Calculations on Pb2SnTiO6 (space group No. 44) with MACE-MPA-0 (machine-learned potential) (remark: without LO-TO splitting) yield a top zone-centre optical mode of 721 cm-1.
With PBE, we obtain for CuZn3O4 (space group Cm) a density of 5.462 g/cc, an avg. NN distance rNN of 1.986 Å, a unit-cell parameter a of 12.03 Å, a lattice constant b of 3.265 Å, a unit-cell parameter c of 5.680 Å and a β (conventional cell) of 118.1 degrees.
Calculations on Ni (space group No. 225) with PBEsol yield a volume of 10.4 Å³/atom. As measured, it has a volume of 10.94 Å³/atom (293 K, diffraction).
With HSE03, we obtain for a two-dimensional (2D) nanosheet of SnSe (+1% in-plane biaxial strain) (remark: doubtful: the k-points may have missed a band edge, or a crossing of bands) a calculated E_gap of 1.16 eV.
Calculations on o-HfO2 (space group No. 29) (10 GPa) with PBEsol yield a conduction-band effective mass of 1.57 m₀.
With PBE, we obtain for PbHfS3 (space group No. 62) (uniaxial strain ε = -1.5% along [010]) a d_max from S to its first coordination shell of 2.722 Å and a mean transverse normal strain of 0.439 %.
Calculations on HfSi3O8 (space group No. 160) (lattice parameters set to GeSi3O8 values) with optB86b-vdW yield a calculated smallest direct gap of 4.361 eV.
With HSE06@PBE, we obtain for SiGe (space group No. 119) ((001) plane strained biaxially by -1.6%) a calculated smallest direct gap of 1.201 eV.
Calculations on Sn5MgO6 (space group No. 99) ((001) plane strained biaxially by +2.25%) with HSE06@PBE yield a calculated smallest direct gap of 2.098 eV.
Calculations on a two-dimensional (2D) nanosheet of SbI3 with r2SCAN (remark: without LO-TO splitting) yield a top zone-centre optical mode of 179 cm-1.
With r2SCAN, we obtain for L12 ThRh3 an E_form of -0.74 eV/atom. Experiment gives it a formation enthalpy of -241 kJ/mol (high-temperature direct synthesis calorimetry).
With r2SCAN, we obtain for La2NiTiO6 (space group No. 225) (remark: not the ground state) an E_form of -3.14 eV/atom.
With PBE, we obtain for NiFe (space group No. 99) (-1.5% biaxial strain parallel to (001), zero out-of-plane strain) a net spin moment of 1.56 μ_B/atom. Measurements on unstrained Fe0.5Ni0.5 (alloy, Fm-3m) find a saturation moment per atom of 1.56 μB (single crystal, 300 K, disordered, volume magnetization).
Calculations on GeSiO4 (space group C2) with LDA yield a calculated E_gap of 4.75 eV.
With r2SCAN+rVV10, we obtain for 1T-VTe2 (space group P-3m1) a volume of 26.0 Å³/atom. In experiments on VTe2 (C2/m), the volume is 24.47 Å³/atom (diffraction).
Calculations on Laves phase CsBi2 (space group No. 227) with r2SCAN yield an E_form of -0.35 eV/atom.